| Compound | Case | Theory | Mean density of states in a window of roughly ±0.2 eV centred on EF [states/eV per atom] | Average band velocity magnitude at EF [10⁵ m/s] | Orientationally averaged unscreened plasma frequency [eV] | ħω_p,ab [eV] | ħω_p,c [eV] | Directionally averaged resistivity–mean free path product [10⁻¹⁶ Ω m²] | observed |
|---|---|---|---|---|---|---|---|---|---|
| Ag | +3% biaxial strain in the (111) plane | optB88-vdW | 0.270 | 14.34 | 9.012 | 8.954 | 9.127 | 8.878 | unstrained Ag (Fm-3m): plasma energy 8.9 eV (Drude fit to optical data), plasma energy 9.1 eV (Drude, interband term separate), plasma energy 9.02 eV (Drude fit to optical data) |